Calculations on IrCo$_2$Si$_6$ (#164) with DFT (r2SCAN) yield a density of states N(E) averaged over approximately E$_F$ ± 0.2 eV of 0.285 states/eV per atom.
With DFT (PBEsol), we obtain for Sr$_3$AlNbO$_7$ (#107) a formation energy of -3.0 eV atom⁻¹.
Calculations on GeSnO$_3$ (#38) with MACE-MPA-0 (machine-learned potential) yield a mean atomic volume of 14 Å^3/atom.
Calculations on trigonal elemental selenium with DFT (LDA) yield a mean atomic volume of 23 Å^3/atom. Experiment gives it a volume of 27.10 Å³/atom (diffraction).
Calculations on YScGa$_2$O$_6$ (#146) with DFT (LDA) yield an average electron effective mass of 0.39 m₀.
Calculations on Zn$_2$SnGeN$_4$ (#7) with HSE06@PBE yield a calculated band gap of 1.9 eV.
Calculations on PbMn$_2$SeTe$_2$ (#44) (keeping the PbMg$_2$SeTe$_2$ lattice) with DFT (r2SCAN) yield an average electron effective mass of 1.21 m₀.
Calculations on K₂NaAsCl₆ (No. 225) (at 1 GPa) with DFT (r2SCAN) yield a unit-cell parameter a of 10.16 Å, a mass density of 2.459 g/cm³, an average distance from each atom to its closest neighbor of 2.705 Å, a minimum distance from As to its nearest neighbors of 2.462 Å, a longest As–neighbour distance in the first coordination sphere of 2.462 Å and a volumetric change of -3.704 %.
Calculations on WO3 (Pm-3m) (+1% biaxial strain in the (001) plane, other dimensions held) with AM05 yield an E$_{strain}$ of 5.427 meV per atom and an average in-plane stress (tensile positive) of 6.585 GPa.
Calculations on HfCo$_3$ (#166) with PET-OMat-S (machine-learned potential) yield a mean atomic volume of 13 Å^3/atom.
Calculations on an ultrathin sheet of molybdenum(IV) sulfide (biaxial strain ε$_∥$ = +4.5%) with hybrid DFT (HSE06) yield a calculated band gap of 1.4 eV.
With DFT (PBE), we obtain for Y$_2$TiSiO$_7$ (#8) an average electron effective mass of 2.81 m₀.
With PET-MAD-S 1.6 (machine-learned potential), we obtain for ZnGeTi2O6 (R3) (-3% biaxial strain in the (0001) plane, other dimensions held) an E$_{strain}$ of 24.24 meV per atom and an average in-plane stress (tensile positive) of -12.53 GPa.
Calculations on Mg$_2$GeSiO$_6$ (#146) with MACE-MPA-0+D3(BJ) (machine-learned potential) yield a lowest zone-center optical phonon frequency (negative if imaginary) of 236.7 cm⁻¹.
Calculations on CdMnSeTe (R3m) (+1% uniaxial strain along [0001]) with PBE+U (remark: not the ground state) yield a hole effective mass m$_h$* harmonically averaged over directions of 0.185 m₀ and a maximum spin magnetic moment on a single atom of 4.585 Bohr magnetons.
With DFT (PBE), we obtain for Ag$_5$CuSn$_2$ (#25) (+2.4% [100] uniaxial strain, lateral dimensions fixed) a density of states N(E) averaged over approximately E$_F$ ± 0.2 eV of 0.284 states/eV per atom, an E$_{strain}$ of 3.571 meV per atom and a stress along the uniaxial loading direction (positive for tension) of 2.549 GPa.
Calculations on an ultrathin sheet of MoReS$_2$Se$_2$ with DFT (PBEsol) yield a unit-cell parameter a of 3.139 Å, a b of 5.549 Å, an average distance from each atom to its closest neighbor of 2.420 Å and a thickness d from the bottommost to the topmost atom of 3.433 Å.
With DFT (LDA), we obtain for barium ferroniobate (#123) (remark: not the ground state; doubtful: it includes the strain energy of another functional's geometry) a formation energy of -3.0 eV atom⁻¹.
Calculations on TiTaSi$_4$ (#38) ((001) in-plane biaxial strain of -0.75%) with DFT (PBEsol) yield a density of states N(E) averaged over approximately E$_F$ ± 0.2 eV of 0.427 states/eV per atom, an E$_{strain}$ of 1.840 meV per atom and an average in-plane stress (tensile positive) of -2.612 GPa.
With TPSS, we obtain for an ultrathin sheet of GeSb$_2$Se$_2$Te$_2$ (biaxial strain ε$_∥$ = +0.75%) (remark: doubtful) an ionisation energy of 5.8 eV.
Calculations on RhCoPtAl$_3$ (#99) with PET-OMat-S (machine-learned potential) yield a lowest zone-center optical phonon frequency (negative if imaginary) of 90.32 cm⁻¹.
Calculations on MnFeNi6 (P4/mmm) (-0.8% biaxial strain in the (001) plane) with DFT (LDA) yield a unit-cell parameter a of 3.426 Å, a cell length c of 13.96 Å, a mass density of 9.389 g/cm³, an average distance from each atom to its closest neighbor of 2.422 Å, a minimum distance from Fe to its nearest neighbors of 2.422 Å and a longest Fe–neighbour distance in the first coordination sphere of 2.445 Å.
Calculations on Ti$_2$SiGe (#12) ((010) in-plane biaxial strain of -1.2%) with DFT (PBE) yield a density of states N(E) averaged over approximately E$_F$ ± 0.2 eV of 0.524 states/eV per atom, an E$_{strain}$ of 2.692 meV per atom and an average in-plane stress (tensile positive) of -2.420 GPa.
With r2SCAN+D3(BJ), we obtain for Mo$_4$SSe$_7$ (#6) ((001) in-plane biaxial strain of +1.5%) a longest S–neighbour distance in the first coordination sphere of 2.425 Å and a lattice strain perpendicular to the (001) planes of -0.633 %.